First-principles data

Crystal & Symmetry & System & Theory & Remark & Result & observed \\
\hline
Mo2SSe3 & Pmn21 & Cl substituting for Se (site 1 of 3), 1 in 12 & PET-OMat-S+D3(BJ) (machine-learned potential) & - & substitution energy 0.02 eV & - \\
B-diniobium pentoxide & - & N at the O position ($\mathrm{N_{O}}$) (next to 3 Nb), 1 in 20 & WC & - & net spin magnetization integrated over the cell 1 μ_B; largest local spin magnetic moment μ$_{spin}$ 0.636 μ_B & - \\
FNPbSn & Pmm2 & isolated sheet, 3 layers & rev-vdW-DF2 & doubtful & E$_{vac}$ − E$_{F}$ 5.16 eV & - \\
S$_{4}$TaW & P-3m1 & neutral missing Ta atom ($\mathrm{v_{Ta}}$), 48-atom cell & PBE+D3(BJ) & - & D(E) averaged from about 0.4 eV below to about 0.4 eV above E$_{F}$ 0.298 states/eV per atom & - \\
K$_{5}$P$_{3}$Sr$_{2}$ & I4/mmm & - & r2SCAN & - & Hill-averaged shear modulus G$_{H}$ 13.41 GPa; aggregate Young's modulus Y (VRH) 33.46 GPa; second-order elastic constant C$_{11}$ 41.31 GPa; second-order elastic constant C$_{12}$ 17.55 GPa; second-order elastic constant C$_{13}$ 11.86 GPa; second-order elastic constant C$_{33}$ 35.54 GPa & - \\
CoNi2Si6 & P-3m1 & Zn substituting for Ni, 1 in 8 & PBEsol & - & a 3.796 Å; lattice constant c 9.387 Å; ⟨d$_{NN}$⟩ (dopant site, 8-fold coordination) 2.443 Å; change in cell volume per atom 2.323 % & - \\
Cu$_{3}$KO$_{2}$ & R-3m & neutral missing Cu atom ($\mathrm{v_{Cu}}$), 24-atom cell & PBEsol & - & mean outward NN displacement Δr around the defect 0.290 Å; largest displacement magnitude among host-lattice atoms 1.008 Å & - \\
zirconium(III) nitride & P6$_{3}$/mmc & (10-10) slab, 8.2 Å film & PBEsol & - & D(E) averaged from about 0.2 eV below to about 0.2 eV above E$_{F}$ 0.383 states/eV per atom & - \\
D022 titanium trialuminide & - & neutral missing Ti atom ($\mathrm{v_{Ti}}$), 36-atom cell, Al-rich & PET-OMAD-S (machine-learned potential) & - & E$_{form}$ 0.72 eV & - \\
CoGeNiSi & P2$_{1}$ & (100) slab, 4.6 Å film & WC & - & D(E) averaged from about 0.2 eV below to about 0.2 eV above E$_{F}$ 0.669 states/eV per atom & - \\
boron nitride & P-6m2 & - & SCAN & - & computed largest energy gap near the Fermi level 4.818 eV; computed energy gap between occupied and unoccupied states 4.818 eV & optical gap 6.04 eV (deep-UV cryogenic micro-photoluminescence of the exciton) \\
Bi$_{2}$Sb$_{2}$SeTe$_{5}$ & - & isolated sheet & r²SCAN+D3(BJ) & doubtful & EA 4.47 eV & - \\